LDA gives AlAs₃Ga₄N₂ (R3m) a volume per atom of 17.5 Å³ per atom.

LDA predicts that half-Heusler BiNiY (at 2 GPa) has a volume per atom of 20.6 Å³ per atom.

HISS gives titanium ditelluride (Cm) (remark: doubtful) a calculated energy band gap of 0.25 eV. Experiment gives TiTe2 (P-3m1) a band gap of 0 eV (metallic, no gap).

TM gives ordered BeSe₀.₇₅S₀.₂₅ (Amm2) a volume per atom of 16.9 Å³ per atom.

HSE06 predicts that LaPdGa₂Al₄ intermetallic (P4/mmm) has an E_form of -0.71 eV per atom.

PBEsol gives ScHfZr₂ intermetallic (P4/mmm) a bulk modulus B of 89 GPa.

MVS predicts that CdAl4As4S (R3m) (+1% biaxial strain in the (10-10) plane, other dimensions held) has a calculated energy band gap of 2.20 eV.

PBEsol predicts that ZrAu₂Zn intermetallic (P4/mmm) has a lowest optical-branch frequency at the BZ center (negative for an imaginary mode) of 74.37 cm⁻¹, an ab-plane electron-phonon resistivity at room temperature of 13.53 μΩ cm, a ρph(300 K) along c of 19.62 μΩ cm, an electron-phonon coupling parameter of 0.543 and an electronic mean free path at room temperature of 6.985 nm.